Simulation summary

orthorhombic SnClF3 (Cmcm, #63), at a pressure of 3 GPa
functional: r2SCAN+D3(BJ)
mass density: 4.283 g/cm^3
average nearest-neighbor distance: 2.005 Å
average distance from the Sn site to its 3 nearest neighbors: 1.967 Å

tetragonal Al4GaN2As3 (I-4m2, #119), at a pressure of 12 GPa
functional: r2SCAN+D3(BJ)
computed band gap: 0.00 eV

tetragonal ordered HgSe0.5S0.25Te0.25 (I-42m, #121)
functional: DFT-r2SCAN
mass density: 7.723 g/cm^3
average nearest-neighbor distance: 2.640 Å
a-axis lattice constant: 6.226 Å
length of lattice vector c: 12.43 Å
average distance from the Hg site to its 4 nearest neighbors: 2.697 Å

tetragonal barium fluoride (P4/nmm, #129), uniaxial [110] strain of -1.5%
functional: DFT-PBEsol
volume per atom: 17.6 Å3/atom
expt.: unstrained BaF2 (Fm-3m): volume 19.86 Å³/atom (diffraction)

cubic PdRb2H6 (Fm-3m, #225), (001) plane strained biaxially by +1%
functional: QSGW
computed lowest direct bandgap: 6.559 eV

high-temperature barium metasilicate, (001) plane strained biaxially by +1.2%
functional: SCAN0
computed band gap: 7.33 eV

tetragonal LiNi5P (P4/mmm, #123), uniaxial [110] strain of +1.5%
functional: PBEsol+DMFT
largest screened d-shell local moment in the paramagnetic phase: 0.336 μ_B
maximum instantaneous local moment of a d shell: 0.996 μ_B
quasiparticle mass enhancement factor m*/mb: 1.725

monoclinic CuP2CrSe6 (C2, #5)
functional: PBEsol+SOC
net spin moment: 0.30 μB/atom

Ti3MoIn2 (Cmmm)
functional: DFT-PBEsol
computed band gap: 0.00 eV

Mg4IrAuIn2 (P-6m2)
functional: MACE-MPA-0 (machine-learned potential)
softest optical mode frequency at q = 0 (negative if unstable): 29.68 1/cm

monoclinic C26H16Te2 (P2/c, #13)
functional: RS-DDH
computed lowest direct bandgap: 3.799 eV

Ag2CuAsSe4 (Ama2)
functional: DFT-PBEsol
volume per atom: 23.2 Å3/atom

monoclinic AlSc3In2N6 (Pm, #6)
functional: DFT-PBEsol
softest optical mode frequency at q = 0 (negative if unstable): 124.3 1/cm
mean electronic dielectric constant ε∞: 8.956
long-wavelength index of refraction (isotropic average): 2.993

B2 PdMn (Pm-3m, #221), (001) plane strained biaxially by +2.4%
functional: DFT-PBEsol
remark: not the ground state
density of states within about 0.2 eV of the Fermi energy: 0.475 states/eV per atom
⟨vF⟩: 5.694 10⁵ m/s
spin polarization ratio near the Fermi energy: -44.65 %
highest spin moment of any atom: 3.893 μ_B
magnetocrystalline anisotropy energy (MAE, easy axis positive): 0.046 meV per atom
magneto-crystalline anisotropy energy (MAE) per volume (positive values favour an easy axis): 0.503 MJ/m³
expt.: unstrained PdMn (CuAuI type, P4/mmm): ordered moment 4.4 μB (for Mn, 298 K, neutron diffraction)

hexagonal Pt6WCr (P-6m2, #187)
functional: r2SCAN-L
ΔEf: -0.21 eV/atom

orthorhombic PdPu (Pnma, #62)
functional: DFT-PBEsol
remark: doubtful
a-axis lattice constant: 7.119 Å
expt.: a = 7.036, b = 4.55, c = 5.663 Å (diffraction, on the paper's own axes)

BaLa2FeO6 (R-3), on the lattice of BaSc2FeO6
functional: DFT-r2SCAN
remark: doubtful
computed band gap: 0.70 eV

tetragonal Sn2Co4MnTi (P4/nmm, #129)
functional: AM05
computed band gap: 0.00 eV

tetragonal ZnNa2SiSe4 (I-4, #82), at a pressure of 4 GPa
functional: vdW-DF
effective mass of electrons: 0.23 m_e

monoclinic Pb4Ge7C5 (Pm, #6)
functional: PET-OMat-S (machine-learned potential)
ΔEf: 0.61 eV/atom

cubic LAO
functional: DFT-PBEsol
volume per atom: 10.7 Å3/atom
expt.: volume 11.08 Å³/atom (diffraction)

AuCuFe2O4 (P-6m2)
functional: DFT-HSE06
highest spin moment of any atom: 4.211 μ_B

VPd3 (Pm-3m)
functional: AM05
remark: doubtful
⟨vF⟩: 2.102 10⁵ m/s

AuInGa4Se8 (P-42m)
functional: DFT-r2SCAN
effective mass of electrons: 0.14 m_e

monoclinic Sn4Ge2S3Te3 (P2/m, #10)
functional: vdW-DF3-opt2
ΔEf: -0.28 eV/atom

monoclinic Bi2Sc2Sb2Te9 (Cm, #8)
functional: rev-vdW-DF2
volume per atom: 32.8 Å3/atom

α-SrSiO3 (C2/c), +2.4% uniaxial strain along [010]
functional: DFT-r2SCAN
effective mass of electrons: 0.47 m_e

cubic NbScMg2O6 (Fm-3m, #225)
functional: SCAN+rVV10
effective mass of electrons: 0.31 m_e

tetragonal scheelite BVO (I4_1/a, #88), (001) plane strained biaxially by +0.8%
functional: DFT-HSE06
a-axis lattice constant: 5.150 Å
length of lattice vector c: 11.53 Å
mass density: 7.032 g/cm^3
average nearest-neighbor distance: 1.836 Å
minimum first-shell distance around O: 1.712 Å
first-shell O bond distance (max.): 1.712 Å
expt.: unstrained BiVO4 (pucherite, Pbcn): density 6.69 g/cm³; unstrained BiVO4 (tetragonal scheelite type, I41/a): a = 5.147, c = 11.722 Å

CeVO4 (I41/a)
functional: DFT-r2SCAN
remark: doubtful: it includes the strain energy of another functional's geometry
ΔEf: -3.25 eV/atom

BeCuGaSe3 (Cc), +1% biaxial strain in the (001) plane, other dimensions held
functional: DFT-r2SCAN
remark: doubtful
direction-averaged hole mass mh (harmonic mean): 0.441 m_e

monoclinic CuAu3Re (C2/c, #15), under biaxial strain of -3% in the (100) plane, other dimensions fixed
functional: MACE-MPA-0 (machine-learned potential)
strain energy per atom: 40.45 meV per atom
average in-plane stress (σxx + σyy)/2 (tensile > 0): -14.98 GPa